Calculated properties

CrPt5 (P4/mmm, No. 123) by WC => magnetic moment 0.09 μB per atom
L10 VRh, shear strain of +2.25% between the [110] and [001] directions by DFT-LDA => computed band gap Eg 0.00 eV
IrCuCdGa (I-4m2, No. 119) by PET-MAD-S 1.6 (machine-learned potential) => volume 14.9 Å3/atom
CoPtNi2Ag4 (I4mm) by PET-OMat-S (machine-learned potential) => bulk modulus 128 GPa
Pb2CdZnSe4 (P3m1, No. 156) by optPBE-vdW (remark: doubtful) => effective mass of electrons 0.58 m_0
Zn4Sn2SeTe5 (P3m1, No. 156) by MACE-MPA-0 (machine-learned potential) (remark: without LO-TO splitting) => ω_max(Γ) 134 cm-1
Ta3V3N10 (Amm2, No. 38), biaxially strained by +1% in the (001) plane by DFT (PBEsol) => hole eff. mass (directional harmonic avg.) 0.424 m_0, strain energy per atom 2.299 meV per atom, avg. in-plane stress (+ = tension) 3.325 GPa
Bi2S3 (bismuth sulfide) (P2_1/m, No. 11) by SOGGA => volume 27.6 Å3/atom [observed: Bi2S3 (Pnma): volume 24.91 Å³/atom (diffraction)]
TiNi6Al (Pmm2) by DFT (PBEsol) => R at 589 nm 60.99 %, refractive index at 589 nm 3.482, optical constant k at λ = 589 nm 3.952, refractive index at 193 nm 1.345, optical constant k at λ = 193 nm 1.938
CuAuSn (I4/mmm, No. 139), biaxially strained by +1% in the (001) plane by SevenNet-l3i5 (machine-learned potential) => strain energy per atom 0.998 meV per atom, avg. in-plane stress (+ = tension) 0.838 GPa
CrMo3C2N2 (P-6m2, No. 187) by optB86b-vdW => D(E) averaged from about 0.2 eV below to about 0.2 eV above EF 0.384 states/eV per atom
ReMo3S7Se (P3m1, No. 156) by r²SCAN+D3(BJ) => volume 18.2 Å3/atom